Simulation summary

When CdAl5 (P2/m, No. 10) is calculated with LDA (VWN) (remark: doubtful: the k-mesh, or the interpolation on it, may be too coarse), the D(E) averaged from about 0.2 eV below to about 0.2 eV above E_F is 0.395 states/eV per atom. When wurtzite ZnO (-0.75% biaxial strain in the (0001) plane) is calculated with DFT (PBE), the computed E_g^dir is 0.709 eV. Measurements on unstrained ZnO (P63mc) find a band gap of 3.37 eV (300 K). When TiMoS3Te (P3m1, No. 156) (on the lattice of ZrMoS3Te) is calculated with PBE+D3(BJ), the average distance from each atom to its closest neighbor is 2.479 Å and the average Ti-site bond length (3 nearest neighbors) is 2.373 Å. We ran PET-OMat-S (machine-learned potential) on Rb2TaCl6 (Fm-3m, No. 225) and found that its shear modulus (VRH average) is 5.54 GPa, its VRH-averaged elastic modulus E is 14.40 GPa, its C11 is 16.70 GPa, its C12 is 9.66 GPa, its C44 is 7.51 GPa and its VRH Poisson's ratio is 0.300. When 2H-AlN is calculated with MACE-MPA-0 (machine-learned potential), the volume is 11 A^3/atom. As measured, it has a volume of 10.43 Å³/atom (diffraction). When SnSi11 (P3m1, No. 156) (-0.75% biaxial strain in the (0001) plane) is calculated with GFN1-xTB (tight binding), the D(E) averaged from about 0.4 eV below to about 0.4 eV above E_F is 0.111 states/eV per atom, the strain-induced change in total energy is 1.482 meV per atom and the ⟨σ_∥⟩ (tension positive) is -1.245 GPa. We ran DFT (PBEsol) on BeO (P4_2/mnm, No. 136) (+2% biaxial strain in the (001) plane, other dimensions held) and found that its strain-induced change in total energy is 7.694 meV per atom and its ⟨σ_∥⟩ (tension positive) is 8.734 GPa. When MnP-type NiSi is calculated with WC, the volume is 12 A^3/atom. Measurements on it find a volume of 12.10 Å³/atom (diffraction). When Al5InN6 (P-3m1) is calculated with PET-OMAD-S (machine-learned potential), the E_f is -1.1 eV/atom. We ran PET-OMat-S (machine-learned potential) on MoCo (Pm-3m, No. 221) and found that its E_f is 0.3 eV/atom. We ran r2SCAN meta-GGA on TiNbAlC (P-3m1, No. 164) (-4.5% uniaxial strain along [0001]) and found that its volume is 14 A^3/atom. When Sc3In2AlN6 (P3m1, No. 156) is calculated with PET-MAD-S 1.6 (machine-learned potential), the E_f is -1.2 eV/atom. When TiGeO4 (Cmmm, No. 65) is calculated with rigid-ion Morse (force field) (remark: without LO-TO splitting), the ω_max(Γ) is 929 cm⁻¹. We ran PET-OMat-S+D3(BJ) (machine-learned potential) on MgMnTe2 (Pmn2_1, No. 31) (remark: not the ground state) and found that its B_0 is 40 GPa. We ran r2SCAN+rVV10 on Ti2NbCN2 (Amm2, No. 38) (+0.5% biaxial strain in the (100) plane) and found that its computed bandgap energy is 0.0 eV. When ScGaO3 (C2/m, No. 12) (+2.4% biaxial strain in the (010) plane, other dimensions held) is calculated with DFT (PBE) (remark: doubtful), the strain-induced change in total energy is 13.09 meV per atom. When a two-dimensional (2D) nanosheet of MoSTe is calculated with HSE06 hybrid DFT (remark: doubtful), the E_vac − E_CBM is 3.2 eV. When LaYO3 (P2_1/m, No. 11) is calculated with DFT (PBEsol), the computed E_g^dir is 4.107 eV. We ran r2SCAN meta-GGA on Cs4PtPd (R-3m, No. 166) (remark: doubtful) and found that its hole effective mass (harmonic mean over directions) is 3.162 m₀. We ran SevenNet-l3i5 (machine-learned potential) on ScLuTi2O6 (P-3m1, No. 164) (+1.6% biaxial strain in the (10-10) plane) and found that its volume is 12 A^3/atom. When GdFe4Al (P6/mmm, No. 191) is calculated with PBE+U, the computed band gap on the k-point mesh, which may exceed the true gap (0 if below 0.1 eV) is 0.00 eV. When MgZnSe2 (R-3m, No. 166) (-2% uniaxial strain along [0001]) is calculated with DFT (PBE) (remark: without LO-TO splitting), the ω_max(Γ) is 263 cm⁻¹. We ran DFT (PBE) on Cs2RbTaO8 (I-42m) (+3% biaxial strain in the (001) plane) and found that its hole effective mass (harmonic mean over directions) is 5.045 m₀. We ran DFT (PBEsol) on Ti8C5 (R-3m, No. 166) and found that its E_f is -0.8 eV/atom.